trigonal SrSi4O9 (P321) was studied in HSE, where its calculated minimum direct energy gap equals 6.62 eV. Within r2SCAN+rVV10, monoclinic Mg10(CN2)9BrCl (P2/m) is found to have a formation energy per atom of -0.86 eV/atom. Within r2SCAN+rVV10, hexagonal Y6BeC5 (P63/mcm) is found to have a G-modulus of 67 GPa and a Young's modulus of elasticity of 167 GPa. Within r²SCAN, the (131) orthorhombic W4BeB4 surface (Cmcm) is found to have an E_vac − E_F of 4.77 eV. Within r²SCAN, rhombohedral CuZn7Co15ThS32 (R3m) is found to have a compression modulus of 111 GPa. tetragonal RbLiMn2As2 (P4/nmm) was studied in r²SCAN, where its V/N equals 22.4 Å³ per atom. Within r2SCAN+rVV10, triclinic Ag7MnGaSn3Te4Se8 (P1) is found to have a V/N of 27.9 Å³ per atom. the (001) tetragonal Al3SbP2 surface (P-421m) (alternative termination) was studied in r2SCAN+rVV10 (remark: may be polar), where its specific surface energy equals 1.67 J m-2. the (210) cubic CaCd3S4 surface (Pm-3m) was studied in r²SCAN, where its specific surface energy equals 0.57 J m-2. the (001) monoclinic ScTiCo2Si2 surface (P21/m) was studied in RPBE (remark: on (001), next to Co, Sc and Si), where its dissociation barrier of adsorbed N2 (RPBE) equals 0.91 eV, its RPBE energy of the N2 dissociation transition state relative to the gas-phase molecule and clean surface equals 0.02 eV and its RPBE dissociative adsorption energy of N2 (adjacent fragments) equals -0.24 eV. Within r2SCAN+rVV10, a neutral S vacancy in YInS2 (R-3m) (S-rich) is found to have an E_f of 4.13 eV. orthorhombic Co2CrN3 (Imm2) was studied in r²SCAN, where its maximum local magnetic moment equals 1.47 μ_B, its magnetization equals 0.00 T, its magnitude of the spin polarization at the Fermi level equals 0.00 % and its ferromagnetic stabilization energy relative to the lowest competing magnetic order equals -81 meV per magnetic atom. orthorhombic Bi7Ni4AsO24 (Cmme) was studied in r2SCAN+U (remark: the magnetic order is undecided), where its maximum local magnetic moment equals 1.69 μ_B, its magnetization equals 0.00 T, its magnitude of the spin polarization at the Fermi level equals 0.00 % and its ferromagnetic stabilization energy relative to the lowest competing magnetic order equals -10.6 meV per magnetic atom. Within r²SCAN, B2 PdBe (Pm-3m) is found to have a magnetization M of 0.00 μ_B/atom. Within HSE, langasite-type catangasite is found to have a formation energy per atom of -2.77 eV/atom. Within the study of a defect (r2SCAN, against HSE06's band edges), the H interstitial in tetragonal ZnBe3Te4 (I-42m) is found to have a ΔH_f of the defect at E_F = E_VBM + E_g/2 in its most favorable growth limit of 1.69 eV. trigonal SrBi2O6 (P-31m) was studied in r²SCAN, where its V/N equals 16.0 Å³ per atom. When it is measured, the volume is 15.77 Å³/atom (diffraction). GaHf2AsS2 (P-4m2) was studied in r²SCAN, where its magnetization M equals 0.00 μ_B/atom. Within r2SCAN+rVV10, Tl3Nb2Se4 (R3m) is found to have a magnetization M of 0.00 μ_B/atom. cubic diantimony trioxide was studied in r2SCAN+rVV10, where its magnetization M equals 0.00 μ_B/atom. Within r²SCAN, the (001) triclinic K3SbO surface (P1) (remark: may be polar) is found to have a specific surface energy of 0.28 J m-2. Within r2SCAN+rVV10, the (102) surface of ZnSiN2 (I-42d) is found to have a specific surface energy of 2.66 J m-2. TaMo5N9 (Cm) was studied in r²SCAN, where its formation energy per atom equals -0.68 eV/atom. cubic iridium trioxide (Im-3) was studied in r²SCAN, where its G-modulus equals 92 GPa and its Young's modulus of elasticity equals 220 GPa. monoclinic AsP3 (P21/m) was studied in r2SCAN+rVV10, where its formation energy per atom equals 0.03 eV/atom. orthorhombic Ir5Si3 (Pbam) was studied in r²SCAN, where its G-modulus equals 100 GPa and its Young's modulus of elasticity equals 265 GPa. Within HSE, orthorhombic KBa5Po(BO3)3 (Iba2) is found to have a formation energy per atom of -2.65 eV/atom. Within r²SCAN, Na3Mg2TaO6 (C2/m) is found to have a compression modulus of 112 GPa. VF5 (P-4) was studied in derived from HSE06, and from the study of self-trapping (r2SCAN+rVV10, with the carrier's self-interaction removed), with any spin-orbit correction, where its calculated E_g (incl. any SOC shift) − small electron polaron level depth equals 2.08 eV. Na4CaPbIn2SeS7 (Pm) was studied in r²SCAN, where its G-modulus equals 28 GPa and its Young's modulus of elasticity equals 70 GPa. Within r2SCAN+rVV10, triclinic Cs4Bi2O5 (P-1) is found to have a density of 6.05 g cm⁻³, an energy relative to competing phases of 37 meV per atom and an E_coh of 3.54 eV/atom. Within r²SCAN, trigonal BaSnTeO6 (P312) is found to have a density of 5.56 g cm⁻³, an energy relative to competing phases of -33 meV per atom and an E_coh of 4.69 eV/atom.